compound, symmetry, case, expt., functional, result
tetragonal FeMn3Zn4, "P4/mmm, no. 123", +3% biaxial strain in the (001) plane, -, PBE+rVV10L, density of states within about 0.2 eV of the Fermi level 0.597 states/eV per atom; spin polarisation near the Fermi level -40.83 %; largest spin moment on one atom 2.906 μB
orthorhombic Co6Fe, "Cmcm, no. 63", -, -, DFT-LDA, density of states within about 0.4 eV of the Fermi level 1.307 states/eV per atom; spin polarisation near the Fermi level -39.51 %; largest spin moment on one atom 2.314 μB
CuGaO2, P-6m2, -, -, DFT-LDA, net magnetic moment 0.09 μB per atom
tetragonal Fe2LaO6Y, "P4/mmm, no. 123", -, -, r2SCAN+rVV10, calculated band gap 0.00 eV
orthorhombic Mo3N2Ti, "Imm2, no. 44", +2.25% shear strain between [010] and [100], -, PET-MAD-S 1.6 (machine-learned potential), energy relative to the unstrained cell 2.436 meV/atom; shear stress 2.937 GPa
hexagonal Li2PbSi, "P63/mmc, no. 194", -, -, DFT (PBE), volume 22.5 Å³ per atom
B2 MgAg, Pm-3m, +1.5% uniaxial strain along [110], unstrained MgAg (Pm-3m): volume 18.16 Å³/atom (diffraction), PBE+SOC, volume 18.8 Å³ per atom
HfTi2TaSi8, Pm, at 4 GPa, -, r2SCAN meta-GGA, volume 14.5 Å³ per atom